When AgSnGaF6 in P3 (-1.5% biaxial strain in the (0001) plane) is calculated with BEEF-vdW, the average volume per atom is 15.6 Å³ per atom. We ran r²SCAN+D3(BJ) on PdPt$_2$TeS$_4$Se in P1 and found that its average volume per atom is 19.6 Å³ per atom. When Y$_4$Ge$_2$N in I4/mmm is calculated with optB86b-vdW, the average volume per atom is 22.5 Å³ per atom. We ran HSE06 hybrid DFT on Rh$_2$MnAl in P4/mmm and found that its average volume per atom is 13.7 Å³ per atom. We ran DFT (PBEsol) on In$_4$AlPAs$_4$ in Imm2 (+2% uniaxial deformation along [100]) and found that its average volume per atom is 26.7 Å³ per atom. We ran DFT (PBEsol) on Nb2CSb MAX phase in P63/mmc and found that its average volume per atom is 15.5 Å³ per atom. When KAlSi in P-6m2 is calculated with DFT (PBEsol), the average volume per atom is 27.8 Å³ per atom. When rock-salt ZrO in Fm-3m is calculated with DFT-LDA, the average volume per atom is 11.4 Å³ per atom. Experiment gives ZrO (Fm-3m) a volume of 12.33 Å³/atom (diffraction).